DFT results

At the PBE+D3 level, rhombohedral MgBr2 (space group R-3m) shows a volume of 27.1 Å³ per atom.
According to PET-OMat-S (machine-learned potential), tetragonal Al2CoCu (space group P4/mmm) has a volume of 12.4 Å³ per atom.
At the DFT-r2SCAN level, bcc Ag shows a volume of 17.5 Å³ per atom. As measured, Ag (Fm-3m) has a volume of 16.87 Å³/atom (diffraction).
According to DFT (LDA), SnGe3S4 (space group C2/m) (-1% biaxial strain in the (001) plane) has a volume of 19.6 Å³ per atom.
According to rev-vdW-DF2, trigonal PbHfCO (space group P3m1) (at 3 GPa) has a volume of 17.9 Å³ per atom.
According to MACE-MPA-0 (machine-learned potential), monoclinic Pd2Au3Cu2Si3 (space group P2/m) (-1.6% uniaxial strain along [010]) has a volume of 15.8 Å³ per atom.
At the PET-OMat-S (machine-learned potential) level, monoclinic VTaNbC3 (space group C2/m) (C2/m order with 56% unlike pairs) shows a volume of 10.6 Å³ per atom.
At the DFT-PBE level, orthorhombic Tb2Ni17Si8P (space group Fmmm) shows a volume of 12.3 Å³ per atom.
According to PET-OMAD-S (machine-learned potential), hexagonal AlSn (space group P-6m2) (-4.5% uniaxial strain along [0001]) has a volume of 23.9 Å³ per atom.
At the DFT-PBEsol level, tetragonal TiTaRu2 (space group P4/mmm) shows a volume of 14.8 Å³ per atom.
At the DFT-r2SCAN level, CsSnCl2Br perovskite (space group P4/mmm) (+3% biaxial strain in the (001) plane) shows a volume of 38.2 Å³ per atom.
At the DFT (LDA) level, trigonal InBNAs (space group P3m1) (at 1 GPa) shows a volume of 13.8 Å³ per atom.
At the PET-OMat-S (machine-learned potential) level, trigonal LuCuNBr (space group P3m1) shows a volume of 18.6 Å³ per atom.
At the CHGNet 0.3.0 (machine-learned potential) level, rhombohedral WO3 (space group R-3c) (remark: doubtful) shows a volume of 14.4 Å³ per atom. In experiments on WO3 (P21/c), the volume is 13.24 Å³/atom (diffraction).
According to DFT-r2SCAN, cubic LiCd3 (space group Fm-3m) (at 3 GPa) has a volume of 18.7 Å³ per atom.
At the r2SCAN+rVV10 level, tetragonal YAlAs2 (space group P4/mmm) shows a volume of 22.1 Å³ per atom.
According to SevenNet-l3i5 (machine-learned potential), B2 RhAl has a volume of 13.6 Å³ per atom.
According to MACE-MPA-0 (machine-learned potential), tetragonal KLaZr2O6 (space group I-42m) (+3% biaxial strain in the (100) plane) has a volume of 14.7 Å³ per atom.
At the DFT-PBE level, double perovskite Ba2CaIrO6 shows a volume of 15.2 Å³ per atom. As measured, it has a volume of 14.63 Å³/atom (298 K, diffraction).
According to DFT (LDA), rhombohedral Al2NP (space group R3m) has a volume of 14.6 Å³ per atom.
According to GFN1-xTB (tight binding), 2H-WSe2 (space group P63/mmc) (-2% biaxial strain in the (0001) plane) has a volume of 18.2 Å³ per atom. In experiments on unstrained WSe2 (P63/mmc), the volume is 20.15 Å³/atom (diffraction).
According to MS2, cubic TaNiSi (space group F-43m) has a volume of 14.8 Å³ per atom.
At the SevenNet-0 (machine-learned potential) level, hexagonal NaZn2 (space group P6/mmm) (at 8 GPa) shows a volume of 16.5 Å³ per atom.
According to EAM (force field), trigonal Co2NiPt3 (space group P-3m1) has a volume of 12.4 Å³ per atom.